HSE06 gives Al2CS (space group P3m1) (-2.4% biaxial strain in the (11-20) plane) a calculated smallest direct gap of 3.312 eV. vdW-DF gives pyrite FeS2 (space group Pa-3) a volume of 14.2 Å³/atom. As measured, it has a volume of 13.25 Å³/atom (diffraction).